Simulation summary

1. rubidium gadolinium scandium oxide (Rb3GdSc2O6) [No. 182]: an estimate of Ce³⁺'s light (PBEsol ΔSCF and a learned potential's force constants, scaled to measurement) estimated Eem (Ce³⁺, 5d→4f) 1.86 eV
2. Cs8Zn11GeS16 [P1]: r2SCAN, without spin-orbit coupling, over all directions electron band mass 0.92 m0
3. mercury cadmium zinc sulfide (Hg2CdZnS4) [No. 3]: r2SCAN electronic contribution to the dielectric constant from r2SCAN 7.60
4. Ca4SiTe2 [Cc]: r2SCAN bulk modulus K 39 GPa
5. Ti12GeW2O32 [No. 69]: G0W0@r2SCAN calculated electronic energy gap Eg in the G0W0 approximation 3.52 eV
6. Lu2CoRuGa2 intermetallic [No. 26], (011) surface: r2SCAN (remark: on the second side of (011), with the saddle 0.46 eV below the gas) r2SCAN N2(g) dissociative chemisorption barrier 0.00 eV
7. Al16Ga15Si2As31 [No. 160]: HSEsol density 4.46 g/cm^3, E_hull (compound itself excluded from the hull) 29 meV per atom
8. TcIn26P26Se [F-43m]: r2SCAN+rVV10 magnetic moment 0.1 μB/atom
9. copper aluminum oxide (CuAl5O8) [No. 216]: HSE06 with spin-orbit coupling ΔEg (smallest vertical gap minus band gap, HSE06 with SOC) 0.00 eV, HSE06 energy gap without minus with spin-orbit interaction 0.08 eV
10. calcium palladium zinc phosphide (Ca2Pd7ZnP3) [No. 119], (116) surface: r2SCAN surface formation energy 1.1 J/m^2
11. Cu2Ti5O12 [P2/c]: r2SCAN+U+rVV10 E_form -2.7 eV per atom
12. zirconium indium nitride (Zr3In2N2) [No. 166]: HSE06 calculated E_gap 0.0 eV
13. barium titanium oxide (Ba4Ti3O10) [No. 64]: HSE06 cell volume per atom 15 Å³ per atom
14. zirconium tantalum carbide (ZrTaC2) [No. 194], (11-28) surface: r2SCAN vacuum work function 3.6 eV
15. Hf2Al3La2NaO12 [No. 142]: HSE06 calculated E_gap 5.8 eV
16. Zn5S3F4 [No. 115]: r2SCAN+rVV10 hydrogenic donor ionization energy ED 74.1 meV, donor Bohr radius 12.5 angstrom, static relative permittivity εr screening a point charge 7.8
17. CsGaO2 [I-42d]: HSE06 calculated minimum vertical gap between the valence and conduction bands 5.05 eV
18. yttrium hafnium tantalum germanide (Y2HfTa2Ge4) [No. 76]: r2SCAN G-modulus 85 GPa, Young modulus 210 GPa
19. SmNiO3 [R-3]: r2SCAN+U cell volume per atom 11 Å³ per atom [measured: SmNiO3 (Pnma): volume 10.96 Å³/atom (diffraction)]
20. dilithium molybdate [No. 62]: r2SCAN+U+rVV10 cell volume per atom 11 Å³ per atom [measured: Li2MoO4 (R-3): volume 13.49 Å³/atom (150 K, diffraction)]
21. yttrium mercury indium sulfide (YHgInS4) [No. 74]: r2SCAN cell volume per atom 25 Å³ per atom
22. francium zinc oxide (Fr2ZnO2) [No. 139]: r2SCAN+rVV10 G-modulus 9 GPa, Young modulus 24 GPa
23. Hg26SiCS26 [No. 160]: HSEsol E_form -0.2 eV per atom
24. YCoGa intermetallic [No. 62]: r2SCAN G-modulus 48 GPa, Young modulus 121 GPa
25. Y2CdSe4 [Pnma]: r2SCAN+rVV10 cell volume per atom 28 Å³ per atom
26. radium boride (RaB6) [No. 221], (111) surface: r2SCAN+rVV10 vacuum work function 3.6 eV
27. potassium tetraoxotechnetate(VII) [No. 60]: HSE06 calculated E_gap 4.8 eV
28. cesium lithium aluminum oxide (CsLi2Al3O6) [No. 11], NSP calculation: r2SCAN cell volume per atom 12 Å³ per atom
29. gadolinium digermanate [No. 92], (101) surface: r2SCAN surface formation energy 1.2 J/m^2
30. TiSb2 [I4/mcm]: r2SCAN+rVV10 calculated E_gap 0.0 eV
31. Ti5CN4 [No. 166], (10-110) surface: the study of adsorption in HSE06 (starting from r2SCAN's structures) E_ads(H) from HSE06 0.17 eV
32. B1 manganese monoxide: r2SCAN cell volume per atom 11 Å³ per atom [measured: volume 10.99 Å³/atom (diffraction)]